Compound	Space group	experimental value	Theory	Bulk modulus [GPa]
BaFe2Se3	#26	BaFe2Se3 (Pnma): bulk modulus = 33 GPa (powder, synchrotron X-ray diffraction in a diamond anvil cell with helium)	r2SCAN+rVV10	40
Ba3Zn2Si2	#12	-	r²SCAN	28
Cu4Al	P213	-	r²SCAN	145
La2Ni16In	#160	-	r²SCAN	152